At the GGA-PBEsol level, SiGeO4 [#82] (remark: doubtful: two programs disagree under PBEsol) shows a Poisson's ratio (Hill) of 0.176. At the r²SCAN level, TiMo [#227] shows a Poisson's ratio (Hill) of 0.380, a speed of sound (longitudinal, polycrystalline) of 5.751 km/s, a transverse wave speed cT in a polycrystalline solid of 2.530 km/s and a θD from elastic constants of 338.2 K. In experiments on C4H8CuN2O4 (P21/c), the volume is 8.43 Å³/atom (298 K, diffraction). According to PET-OMat-S+D3(BJ) (machine-learned potential), C4H8CuN2O4 [P21/c] has a mean atomic volume of 8 Å³/atom. According to PET-OMat-S (machine-learned potential), LaW2SiGeC [#99] (at the lattice parameters of LaCr2SiGeC) has a compression modulus of 261 GPa. According to GGA-PBEsol, HfGa2F8 [C2/m] (remark: doubtful) has a c of 5.177 Å and an average nearest-neighbor distance ⟨dNN⟩ of 1.977 Å. According to HSE06+D3, C10H12As2O4 [#2] has a mean atomic volume of 11 Å³/atom. At the DFT-LDA level, Zn3STe2 [#1] (remark: doubtful: it includes the strain energy of another functional's geometry) shows a formation enthalpy of -0.3 eV atom⁻¹. At the DFT-LDA level, Ta3MoSe6Te2 [Pmm2] (remark: doubtful: it includes the strain energy of another functional's geometry) shows a formation enthalpy of -0.7 eV atom⁻¹. According to Stillinger-Weber (force field), Cd2Zn5Se7 [#160] (remark: without LO-TO splitting) has a highest-frequency Γ mode without LO–TO splitting of 328 cm⁻¹. According to r²SCAN, Sc2Co3Fe [#194] (remark: doubtful; without LO-TO splitting) has a highest-frequency Γ mode without LO–TO splitting of 302 cm⁻¹. At the GGA-PBEsol level, UO3 [P212121] (+1.8% shear strain between [100] and [010]) shows a total (electronic + ionic) dielectric constant of 27. According to rVV10, C3H6CrN2O6 [#11] (at p = 2 GPa) has a frequency of the lowest Γ-point optical mode (negative values denote imaginary frequencies) of 24.75 cm⁻¹. According to r²SCAN, AgMnTe2 [#8] has a formation enthalpy of -0.3 eV atom⁻¹. At the BEEF-vdW level, IrCu6 [#166] shows a formation enthalpy of 0.1 eV atom⁻¹. According to r²SCAN, NbPd [#10] has a crystal density of 10.27 g/cm3, an average nearest-neighbor distance ⟨dNN⟩ of 2.790 Å, a lattice parameter a of 5.007 Å, a unit-cell edge length b of 2.799 Å, a c of 7.046 Å and a cell angle beta (conventional cell) of 101.7 degrees. According to r2SCAN-L, Hf3Ta2WN6 [#156] (ε_[11-20] = +3%, uniaxial) has a D(E) averaged from about 0.4 eV below to about 0.4 eV above EF of 0.337 states/eV per atom. According to rev-vdW-DF2, Ta2O5 [#2] (at the lattice parameters of V2O5) has an effective mass of electrons of 1.43 m_e. According to r2SCAN+D3(BJ), InS [#194] has an orientationally averaged effective hole mass (harmonic average) of 0.352 m_e. At the DFT-LDA level, C6H6Se4 [P21] (remark: doubtful) shows an orientationally averaged effective hole mass (harmonic average) of 2.121 m_e. At the GGA-PBEsol level, VAg8 [I4/mmm] (spins alternating (110) planes) shows a mean atomic volume of 17 Å³/atom. According to r2SCAN+rVV10, Mo4S3SeTe4 [P3m1] (+1.5% biaxial strain in the (0001) plane) has a mean atomic volume of 22 Å³/atom. At the DD-r2SCANH level, KBiHfTiO6 [F-43m] shows a computed bandgap energy of 2.6 eV. According to r2SCAN+D3(BJ), GeI3 [#148] has an effective mass of electrons of 1.12 m_e. At the GGA-PBEsol level, In8PAs4Sb3 [#160] shows a mean atomic volume of 30 Å³/atom. According to HSE, SrMoS4 [#141] has a lattice parameter a of 9.606 Å, a c of 7.628 Å, a crystal density of 2.942 g/cm3, an average nearest-neighbor distance ⟨dNN⟩ of 2.319 Å, a shortest Mo–neighbor distance in the first coordination shell of 2.169 Å and a longest Mo–neighbour distance in the first coordination sphere of 2.169 Å. According to HSE, Ca2AuO2Cl [#166] (-2% (0001) biaxial strain) has a strain component in the direction normal to (0001) of 1.306 %. As measured, In2Te3 (α, F-43m) has a band gap of 1.1 eV (298 K). According to r2SCAN+D4, Bi2Te3-type In2Te3 [#166] has a computed bandgap energy of 0.0 eV. According to GGA-PBEsol, CsAcTe2 [#194] has a compression modulus of 25 GPa. At the r²SCAN level, Rh5Ag3 [Pmm2] shows a crystal density of 11.56 g/cm3, an average nearest-neighbor distance ⟨dNN⟩ of 2.679 Å, a lattice parameter a of 2.736 Å, a unit-cell edge length b of 9.013 Å, a c of 4.880 Å and a Rh-site bond length averaged over the 12 nearest neighbours of 2.765 Å. At the DFT-LDA level, Ti2W2Co2NiPt [#65] (remark: doubtful: it includes the strain energy of another functional's geometry) shows a formation enthalpy of -0.2 eV atom⁻¹. At the r²SCAN level, MgLi2SiS4 [#121] shows a mean atomic volume of 20 Å³/atom. At the r2SCAN+SOC level, MoN [#194] ((11-20) biaxial strain, ε∥ = -1.5%, ε⊥ = 0) shows a D(E) averaged from about 0.2 eV below to about 0.2 eV above EF of 0.344 states/eV per atom.